First-principles data

When C2Cl3N (space group P21/c) (at 1.5 GPa) is calculated with r2SCAN+D3(BJ), the CBM effective mass is 1.23 m_e. In the lab, CO2 (solid, Pa-3) at ambient pressure shows a density of 1.56 g/cm³ (solid). We ran HSE06+D3 on carbon dioxide phase III (4 GPa) and found that its unit-cell parameter a is 5.047 angstrom, its cell length b is 4.548 angstrom, its lattice parameter c is 6.192 angstrom, its D$_{calc}$ is 2.057 g/cm³, its average nearest-neighbor distance ⟨d$_{NN}$⟩ is 1.160 angstrom and its shortest O–neighbor distance in the first coordination shell is 1.160 angstrom. We ran r²SCAN on hexagonal LiBa$_{2}$CuAs$_{2}$ (space group P$\bar{6}$m2) and found that its atomic volume is 26.0 A^3/atom. We ran rev-vdW-DF2 on Sn2S3Se (space group C2/m) (remark: doubtful: it relaxed to a cell whose proportions differ from the given one's by over 8%) and found that its atomic volume is 23.9 A^3/atom. We ran r²SCAN on rhombohedral AlBP$_{2}$ (space group R3m) and found that its D$_{calc}$ is 2.598 g/cm³, its average nearest-neighbor distance ⟨d$_{NN}$⟩ is 2.097 angstrom, its unit-cell parameter a is 3.527 angstrom, its lattice parameter c is 35.50 angstrom and its mean first-shell distance ⟨R⟩ for the P site is 2.168 angstrom. We ran PBEsol on NbCoNiAl (space group F-43m) and found that its atomic volume is 12.8 A^3/atom. When tetragonal Ag$_{2}$CdSiS$_{4}$ (space group I$\bar{4}$2m) is calculated with PET-MAD-S 1.6 (machine-learned potential), the atomic volume is 22.3 A^3/atom. We ran r2SCAN+D3(BJ)-ATM on orthorhombic PtCu$_{3}$Al (space group Imm2) ([001]–[100] shear strain: +3.38%) and found that its near-Fermi-level density of states (DOS, window half-width ≈ 0.2 eV) is 0.295 states/eV per atom. We ran PET-OMAD-S (machine-learned potential) on trigonal KNaZnCdBiSb (space group P3m1) and found that its formation enthalpy is -0.25 eV/atom. When tetragonal TaNi$_{6}$Cd (space group P4/mmm) (biaxially strained by -2% in the (001) plane) is calculated with PBEsol, the reflectance R at λ = 589 nm is 62.44 %, the index of refraction n for 589 nm light is 2.818, the k (589 nm) is 3.929, the index of refraction n for 193 nm light is 1.214 and the k (193 nm) is 1.992. Experimentally, MgSiP2 (I-42d) has a volume of 20.65 Å³/atom (diffraction). We ran r²SCAN on chalcopyrite magnesium silicon diphosphide (space group I$\bar{4}$2d) and found that its atomic volume is 20.8 A^3/atom. When trigonal PtAl$_{5}$ (space group P$\bar{3}$m1) is calculated with r²SCAN, the near-Fermi-level density of states (DOS, window half-width ≈ 0.2 eV) is 0.352 states/eV per atom. When orthorhombic VMoPt$_{14}$ (space group Imm2) is calculated with HSE06 (remark: doubtful: it includes the strain energy of another functional's geometry), the formation enthalpy is -0.15 eV/atom. We ran PET-OMat-S (machine-learned potential) on orthorhombic WPd$_{7}$Pt (space group Imm2) and found that its formation enthalpy is -0.16 eV/atom. When trigonal PtSn$_{2}$Nb$_{2}$S$_{10}$ (space group P$\bar{3}$m1) (4 GPa) is calculated with LDA, the near-Fermi-level density of states (DOS, window half-width ≈ 0.4 eV) is 0.275 states/eV per atom. When orthorhombic Ge$_{5}$SnSe$_{4}$Te$_{2}$ (space group Pmm2) is calculated with r²SCAN, the formation enthalpy is 0.07 eV/atom. We ran r2SCAN+rVV10 on triclinic C$_{2}$H$_{7}$N$_{3}$S$_{2}$ (space group P$\bar{1}$) (2 GPa) and found that its CBM effective mass is 1.43 m_e. We ran PBEsol on trigonal Ag$_{7}$Au$_{2}$Sn$_{3}$ (space group P3m1) (lattice fixed to that of Ag$_{7}$Cu$_{2}$Sn$_{3}$) and found that its average nearest-neighbor distance ⟨d$_{NN}$⟩ is 2.834 angstrom and its mean first-shell distance ⟨R⟩ for the Au site is 2.900 angstrom. We ran PET-OMAD-S (machine-learned potential) on tetragonal Zr$_{2}$Nb$_{2}$Ta$_{4}$SiGe$_{3}$ (space group I4mm) (ε_[001] = +1.6%, uniaxial) and found that its strain energy per atom is 3.771 meV/atom and its uniaxial stress (tension positive) is 4.380 GPa. When tetragonal Hf$_{2}$RhCu$_{3}$ (space group P4mm) is calculated with PET-MAD-S 1.6 (machine-learned potential) (remark: without LO-TO splitting), the maximum zone-center phonon frequency (no LO-TO splitting) is 197 cm⁻¹. When trigonal TiSi$_{3}$TaC$_{5}$ (space group P3m1) is calculated with GAM, the near-Fermi-level density of states (DOS, window half-width ≈ 0.2 eV) is 0.291 states/eV per atom. We ran HSE06 on orthorhombic RbTlF$_{2}$ (space group Amm2) and found that its computed bandgap is 4.24 eV. When Ba2OsP2 (space group I4/mmm) is calculated with MACE-MPA-0 (machine-learned potential), the Voigt–Reuss–Hill shear modulus is 9.71 GPa, the VRH Young's modulus is 26.77 GPa, the C$_{11}$ is 53.76 GPa, the C$_{12}$ is 36.14 GPa, the C$_{13}$ is 15.98 GPa and the C$_{33}$ is 88.34 GPa. We ran PBEsol on CoFe (space group C2/m) (+3% biaxial strain in the (001) plane, other dimensions held) and found that its average nearest-neighbor distance ⟨d$_{NN}$⟩ is 2.413 angstrom, its shortest Co–neighbor distance in the first coordination shell is 2.416 angstrom and its distance from cobalt to the furthest atom in its first coordination sphere is 2.498 angstrom.